Simulation summary

LuU₄N₅ (I4/mmm) | r2SCAN | formation energy -1.6 eV per atom
CoAlO₂(OH)₂ (P2₁/m) | HSE06 | calculated band gap 4.1 eV
NaCuS (P4/nmm) | optB88-vdW | calculated band gap 0.4 eV
rock-salt vanadium(IV) carbide | PBE | volume 9 Å³ per atom; vs measured: volume = 9.14 Å³/atom (diffraction)